First-principles data

- InGaN2 (space group P-4m2): r2SCAN theoretical direct gap Eg,dir 0.709 eV; vs measured: In0.5Ga0.5N (alloy, wurtzite, P63mc): band gap 1.75 eV (film, 295 K, optical absorption)
- Hf2N2O (space group C2/m, #12): r2SCAN E_f -2.51 eV per atom
- WSSe (space group Cm, #8): vdW-DF-cx electron band mass 0.50 m_e
- rock-salt ScP (space group Fm-3m): SevenNet-0 (machine-learned potential) arithmetic mean of the Voigt and Reuss shear moduli 47.42 GPa, polycrystalline Young's modulus (Hill) 121.4 GPa, second-order elastic constant C11 211.1 GPa, second-order elastic constant C12 32.30 GPa, second-order elastic constant C44 30.14 GPa, ν_VRH 0.280
- ordered GaSb0.25As0.75 (space group P-43m, #215), under uniaxial strain of +3% in the [110] direction, other dimensions fixed: PET-OMAD-S (machine-learned potential) E_strained − E_unstrained 7.310 meV per atom, longitudinal stress in uniaxial tension (+) or compression (−) 3.127 GPa
- ordered Zr0.25Ti0.75O2 (space group Cm, #8), -2% isotropic strain within the (100) plane: GFN1-xTB (tight binding) (remark: doubtful) reciprocal of the direction-averaged inverse hole effective mass 3.748 m_e
- Nb2Al2Pb3BaO12 (space group I4mm, #107): PBEsol E_f -2.41 eV per atom
- VSr2BaO5 (space group I4/mcm, #140): PBE+U volume per atom 16.2 A^3/atom
- anatase HfO2 (space group I41/amd): HSE06@PBE theoretical E_gap 6.28 eV; vs measured: HfO2 (amorphous): band gap 5.7 eV (electron energy loss spectroscopy)
- SnGeSi2O8 (space group P1): GLLB-SC electron band mass 0.76 m_e
- Ge2Sb2S5 (space group Cm, #8): r2SCAN volume per atom 24.0 A^3/atom
- Ni4S5F3 (space group Imm2): PBE E_f -0.52 eV per atom
- MgZnGe2O6 (space group R3): r2SCAN electron band mass 0.30 m_e
- AlIn2As3 (space group P3m1, #156): r2SCAN+rVV10 (remark: without LO-TO splitting) top zone-centre optical mode 361 cm⁻¹
- ordered Hf0.4Zr0.6N (space group C2/m, #12): optB88-vdW density of electronic states g(E) within roughly 0.2 eV on either side of the Fermi level 0.318 states/eV per atom
- Pt2Co3Fe5 (space group P4/mmm, #123), -2% isotropic strain within the (001) plane: PBEsol (remark: doubtful) E_strained − E_unstrained 5.855 meV per atom